First-principles data

Task: estimate the HISS result for a zirconium-on-titanium substitution (site 1 of 2) in C₄HfSiTi₂ (P3m1, #156) (1/8 substitution).
Answer: calculated widest band gap in the vicinity of the Fermi level 1.853 eV and calculated occupied-unoccupied gap 1.853 eV

In experiments on undoped RuSi (P213), the band gap is 0.26 eV (electrical transport).
Q: What does LAK give for a chlorine-on-silicon substitution in B20 ruthenium monosilicide (1/16 substitution)?
A: The calculated widest band gap in the vicinity of the Fermi level is 0.283 eV and the calculated occupied-unoccupied gap is 0.000 eV.

Task: estimate the DD-r2SCANH result for NaMoO2 (P-1).
Answer: calculated widest band gap in the vicinity of the Fermi level 1.847 eV and calculated occupied-unoccupied gap 1.847 eV

Task: estimate the HSE12s result for a neutral gallium antisite on the indium site (site 2 of 5) in As₄GaIn₅P₂ (P3m1, #156) (36 atoms per supercell).
Answer: calculated widest band gap in the vicinity of the Fermi level 0.469 eV and calculated occupied-unoccupied gap 0.469 eV

Task: estimate the GW (G₀W₀@r2SCAN) result for KLaO₆Ti₂ (Amm2, #38).
Answer: calculated widest band gap in the vicinity of the Fermi level 3.460 eV and calculated occupied-unoccupied gap 3.460 eV

Task: estimate the PBEsol result for a neutral vacancy on the lithium sublattice in H₆LiRb₂Rh (P3̄m1, #164) (60 atoms per supercell).
Answer: calculated widest band gap in the vicinity of the Fermi level 2.392 eV and calculated occupied-unoccupied gap 0.173 eV

Task: estimate the HSE06+D3(BJ) result for ordered ZrBr₀.₅Cl₂.₅ (Amm2, #38).
Answer: calculated widest band gap in the vicinity of the Fermi level 2.097 eV and calculated occupied-unoccupied gap 1.109 eV

As measured, undoped ZrV2O7 (Pa-3) has an optical gap of 2.05 eV (ceramic, 298 K, UV-vis absorption).
Task: estimate the SCAN0 result for a lanthanum-on-zirconium substitution in cubic zirconium pyrovanadate (Pa3̄, #205) (1/4 substitution).
Answer: calculated widest band gap in the vicinity of the Fermi level 3.873 eV, calculated occupied-unoccupied gap 0.956 eV, cell spin magnetic moment 1 Bohr magnetons and largest single-site spin moment (m_max) 0.064 Bohr magnetons

In experiments on BaMoO4 (I41/a), the band gap is 4.43 eV (Urbach fit of absorption edge).
Task: estimate the MS2 result for scheelite-type BaMoO4 (I41/a).
Answer: calculated widest band gap in the vicinity of the Fermi level 4.445 eV and calculated occupied-unoccupied gap 4.445 eV

Q: What does ωB97X give for Cd₇HgSe₇Te (Cm, #8)?
A: The calculated widest band gap in the vicinity of the Fermi level is 5.017 eV and the calculated occupied-unoccupied gap is 5.017 eV.

Q: What does rVV10 give for Br₆Tl₂Zr (R3̄, #148)?
A: The calculated widest band gap in the vicinity of the Fermi level is 2.423 eV and the calculated occupied-unoccupied gap is 2.423 eV.

Task: estimate the rSCAN result for As₄BeCdSn₂ (I4̄, #82).
Answer: calculated widest band gap in the vicinity of the Fermi level 0.436 eV and calculated occupied-unoccupied gap 0.436 eV

In experiments on Ba3V2O8 (R-3m), the optical gap is 4.0 eV (rhombohedral, fundamental absorption boundary, optical absorption).
Task: estimate the PBE0-1/3 result for palmierite-type barium orthovanadate.
Answer: calculated widest band gap in the vicinity of the Fermi level 7.091 eV and calculated occupied-unoccupied gap 7.091 eV

Q: What does r2SCAN give for SSe₇Sn₂Zr₂ (P3m1, #156)?
A: The calculated widest band gap in the vicinity of the Fermi level is 0.605 eV and the calculated occupied-unoccupied gap is 0.605 eV.

Q: What does HSE06+D3(BJ) give for a neutral vacancy on the sulfur sublattice (site 2 of 4) in ordered In₀.₂₅Ga₀.₇₅S (R3m, #160) (32 atoms per supercell)?
A: The calculated widest band gap in the vicinity of the Fermi level is 1.330 eV and the calculated occupied-unoccupied gap is 1.330 eV.

Q: What does HLE16 give for an oxygen-on-fluorine substitution (site 2 of 5) in BC₂CsF₈ (P2₁/m, #11) (1/16 substitution)?
A: The calculated widest band gap in the vicinity of the Fermi level is 5.537 eV and the calculated occupied-unoccupied gap is 1.818 eV.

Q: What does HSE06 give for a zirconium-on-hafnium substitution in CaHf₂O₆Sr (Imm2, #44) (1/6 substitution)?
A: The calculated widest band gap in the vicinity of the Fermi level is 5.623 eV and the calculated occupied-unoccupied gap is 5.623 eV.

Task: estimate the r2SCAN+D4 result for a neutral vacancy on the chlorine sublattice in Al₂ClITe₂ (Cm, #8) (36 atoms per supercell).
Answer: calculated widest band gap in the vicinity of the Fermi level 1.332 eV and calculated occupied-unoccupied gap 1.332 eV

Task: estimate the evGW0@r2SCAN result for a neutral antimony antisite on the phosphorus site (site 4 of 5) in B₆P₅Sb (Cm, #8) (48 atoms per supercell).
Answer: calculated widest band gap in the vicinity of the Fermi level 1.099 eV and calculated occupied-unoccupied gap 1.099 eV

Q: What does sX-LDA give for orthorhombic perovskite scandium orthoaluminate?
A: The calculated widest band gap in the vicinity of the Fermi level is 6.716 eV and the calculated occupied-unoccupied gap is 6.716 eV.

Task: estimate the HSE06 result for a neutral tellurium antisite on the sulfur site in Ge₂SSnTe₂ (P3m1, #156) (24 atoms per supercell).
Answer: calculated widest band gap in the vicinity of the Fermi level 0.714 eV and calculated occupied-unoccupied gap 0.714 eV

Task: estimate the CAM-B3LYP result for AlGaInN₃ (Cc, #9).
Answer: calculated widest band gap in the vicinity of the Fermi level 5.921 eV and calculated occupied-unoccupied gap 5.921 eV

Q: What does HSE06 give for Mn substituting for Cu (site 2 of 2) in Rb2Cu2TiTe4 (C222) (1 in 8) (remark: doubtful)?
A: The calculated widest band gap in the vicinity of the Fermi level is 0.540 eV.

Q: What does PBEsol give for a neutral I-on-Cl antisite in Cs2PdI2Cl4 (I4/mmm) (36-atom cell)?
A: The calculated widest band gap in the vicinity of the Fermi level is 0.357 eV and the calculated occupied-unoccupied gap is 0.357 eV.

Q: What does DD-r2SCANH give for a neutral beryllium antisite on the arsenic site in AsBeGeP (I2₁2₁2₁, #24) (64 atoms per supercell) (remark: doubtful)?
A: The calculated widest band gap in the vicinity of the Fermi level is 0.561 eV and the calculated occupied-unoccupied gap is 0.561 eV.

Q: What does HISS give for a neutral vacancy on the beryllium sublattice in AlBeGaSe₄ (I4̄, #82) (56 atoms per supercell)?
A: The calculated widest band gap in the vicinity of the Fermi level is 1.832 eV and the calculated occupied-unoccupied gap is 1.832 eV.

Q: What does RS-DDH give for Cd3SSe2 (P31m)?
A: The calculated widest band gap in the vicinity of the Fermi level is 1.646 eV and the calculated occupied-unoccupied gap is 1.646 eV.

Task: estimate the HSE06 result for potassium tetrafluoropalladate(II) (P4/mmm, #123).
Answer: calculated widest band gap in the vicinity of the Fermi level 3.688 eV and calculated occupied-unoccupied gap 3.688 eV

When undoped InGaZnO4 (R-3m) is measured, the band gap is 3.27 eV (powder, optical gap).
Q: What does PBEsol give for Au substituting for In in InGaZnO4 (R3m) (1 in 4) (remark: doubtful)?
A: The calculated widest band gap in the vicinity of the Fermi level is 0.637 eV.

Task: estimate the AM05 result for I₅KSn₂ (Fmmm, #69).
Answer: calculated widest band gap in the vicinity of the Fermi level 1.437 eV and calculated occupied-unoccupied gap 1.437 eV

Task: estimate the DD-r2SCANH result for dreyerite (bismuth orthovanadate).
Answer: calculated widest band gap in the vicinity of the Fermi level 4.171 eV and calculated occupied-unoccupied gap 4.171 eV

Q: What does RS-DDH give for Se substituting for I (3-fold site) in SrIn2I4 (C2/m) (1 in 20)?
A: The calculated widest band gap in the vicinity of the Fermi level is 1.859 eV, the cell spin magnetic moment is 1 Bohr magnetons and the largest single-site spin moment (m_max) is 0.153 Bohr magnetons.